DFT results

## Cd2EuP2 (P-3m1)
optB86b-vdW results
cell volume per atom: 22.6 Å³ per atom

## rock-salt ThC (Fm-3m)
PET-OMATPES (a learned potential that was trained on r2SCAN), at its own relaxed structure and not DFT's results
cell volume per atom: 19.3 Å³ per atom

## CaSnSiO5 (C2/c)
r2SCAN, at 300 K with vibrations results
cell volume per atom: 12.4 Å³ per atom
measured: volume = 12.17 Å³/atom (diffraction)

## calcite-type NiCO3
r2SCAN+U, at 300 K with vibrations results
cell volume per atom: 9.1 Å³ per atom
measured: volume = 8.98 Å³/atom (diffraction)